## KAuSe2 [P4/mbm, No. 127]
r2SCAN results
lattice constant a: 7.773 Å
c lattice constant: 3.696 Å
volumetric mass density: 5.859 g/cm^3
mean NN distance: 2.740 Å
measured: a = 7.699, c = 3.665 Å (diffraction)

## WMo6 [C2/m, No. 12], biaxially strained by -0.8% in the (001) plane
EAM (force field) results
V/N: 15.6 Å3/atom

## YIn5AlN7 [R3m, No. 160], biaxially strained by +2% in the (0001) plane
r2SCAN results
strain perpendicular to the (0001) plane: -0.993 %

## FeNi2Al3 [P4/mmm, No. 123]
LAK results
remark: doubtful: it includes the strain energy of another functional's geometry
formation energy: -0.39 eV/atom

## Ag2HfSSe2 [C2/m, No. 12]
HSE06 results
calculated electronic band gap: 1.65 eV

## HfNi2Al5 [I4/mmm, No. 139], biaxially strained by -4.5% in the (001) plane
LDA (VWN) results
density of states N(E) averaged over approximately E_F ± 0.2 eV: 0.263 states/eV per atom

## Ir3CuAl6 [P3m1, No. 156], biaxially strained by +2% in the (0001) plane
v2-sregTM results
density of states N(E) averaged over approximately E_F ± 0.2 eV: 0.439 states/eV per atom

## MgZn3S3Se [Cm, No. 8]
PBEsol results
elastic Debye temperature θ_D: 313.7 K

## CsTlZn2Sb2 [P-3m1, No. 164]
N12-SX results
calculated smallest valence-to-conduction band gap at the same k-point: 0.768 eV

## RuCo2GeSi2 [Amm2, No. 38], -1% axial strain in the [001] direction
r2SCAN results
V/N: 11.7 Å3/atom

## Ni5Cu [P-6m2], +1.5% biaxial strain in the (0001) plane, other dimensions held
r2SCAN results
net magnetic moment μ: 0.59 μ_B/atom

## Rb3RhH6 [Fm-3m, No. 225], pressurized to 6 GPa
HSE06 results
calculated electronic band gap: 4.97 eV

## CuCr2S4 [I4_1/amd, No. 141], biaxially strained by +1% in the (001) plane
optB88-vdW results
net magnetic moment μ: 0.72 μ_B/atom
measured: unstrained CuCr2S4 (thiospinel, Fd-3m): saturation moment per atom = 0.7143 μB

## Sn2GeSiN4 [I-4, No. 82]
PBEsol results
V/N: 13.6 Å3/atom

## Fe5Co2 [C2/m, No. 12], +3% [010] uniaxial strain, lateral dimensions fixed
PBEsol results
mean NN distance: 2.443 Å
minimum first-shell coordination distance d_min of Fe: 2.442 Å
maximum first-shell Fe–neighbour separation r_max: 2.461 Å

## C6H6BIO2 [P-1, No. 2]
PBEsol+D3 results
conduction-band effective mass: 1.83 m0

## Nb2MoSe8 [C2/m, No. 12]
PBEsol results
density of states N(E) averaged over approximately E_F ± 0.4 eV: 0.557 states/eV per atom

## C4H8N3O4As [P1, No. 1], pressurized to 1 GPa
r2SCAN+D3(BJ) results
calculated electronic band gap: 3.70 eV

## HfMo2Se4Te2 [Cm]
BEEF-vdW results
remark: doubtful: it includes the strain energy of another functional's geometry
formation energy: -0.59 eV/atom

## MoPt3Se8 [C2/m, No. 12]
LDA results
remark: doubtful: it includes the strain energy of another functional's geometry
formation energy: -0.29 eV/atom

## TiAs2O6F2 [P-3m1], on the lattice of TiP2O6F2
r2SCAN+rVV10 results
calculated electronic band gap: 3.13 eV

## Ca2CuFeO3Se [P4/nmm, No. 129]
PET-OMat-S (machine-learned potential) results
polycrystalline shear modulus in the Voigt-Reuss-Hill approximation: 42.07 GPa
polycrystalline Young's modulus (Hill): 109.3 GPa
elastic tensor component C11: 157.0 GPa
elastic tensor component C12: 87.99 GPa
elastic tensor component C13: 56.83 GPa
elastic tensor component C33: 117.0 GPa

## Pb5Zn2Se2Te5 [R3m, No. 160], in the unit cell of Pb5Cd2Se2Te5
HSE06 results
calculated electronic band gap: 0.55 eV

## Cs2CdSi [Cmcm, No. 63]
r2SCAN results
conduction-band effective mass: 0.36 m0

## Pb5SnZnSe7 [R3m, No. 160], pressurized to 3 GPa
GFN1-xTB (tight binding) results
V/N: 24.0 Å3/atom

## Au4AgCuAl2 [R-3m, No. 166], sheared by +2.25% between the [11-20] and [1-100] axes
LDA results
density of states N(E) averaged over approximately E_F ± 0.2 eV: 0.257 states/eV per atom

## Ta2Ir5RuGe4 [I4/mmm, No. 139]
TM results
density of states N(E) averaged over approximately E_F ± 0.4 eV: 0.434 states/eV per atom

## Pt2NiCu9 [Cmmm, No. 65]
PET-OMat-S (machine-learned potential) results
polycrystalline shear modulus in the Voigt-Reuss-Hill approximation: 56.00 GPa
polycrystalline Young's modulus (Hill): 150.6 GPa
Poisson's ratio (Hill): 0.344
polycrystalline P-wave velocity: 4.556 km s⁻¹
transverse sound velocity v_t of the polycrystalline aggregate: 2.219 km s⁻¹
elastic Debye temperature θ_D: 320.5 K

## C8H8O2Te2 [P-1, No. 2], biaxially strained by +1% in the (001) plane
HSE06+D3 results
V/N: 12.6 Å3/atom

## WSn2S6 [C2/m, No. 12], -1% axial strain in the [010] direction
r2SCAN+rVV10 results
maximum first-shell W–neighbour separation r_max: 2.455 Å
mean strain normal to the load axis: 0.174 %

## TiWS3Se [R3m]
GFN1-xTB (tight binding) results
remark: doubtful: it relaxed to a cell whose proportions differ from the given one's by over 8%
compression modulus: 60 GPa

## MgGeO3 [P2_1/m, No. 11]
rSCAN results
reciprocal of the direction-averaged inverse hole effective mass: 3.105 m0